First-principles data

Formula	Symmetry	Theory	r2SCAN band gap before spin-orbit correction [eV]	experiment
PaTlK₂Te₄	P2/m, monoclinic	r²SCAN	0.54	-
Sr2Mg(BO3)2	C2/m	r²SCAN	5.45	optical gap 7.21 eV (single crystal, UV cut-off edge in transmission)
BiMgRb	P4/nmm, tetragonal	r²SCAN	0.91	-
Bi₂PbBaK₂	Pmc2₁, orthorhombic	r²SCAN	0.25	-
C₁₁H₁₃F₃O₇	P2₁, monoclinic	r²SCAN	5.58	-
Mg₂SBr₂	P-3m1, trigonal	r²SCAN	4.55	-
VAgTeO₆	P-31c, trigonal	r²SCAN	0.16	-
La(OH)2F	P21/m	r²SCAN	5.11	-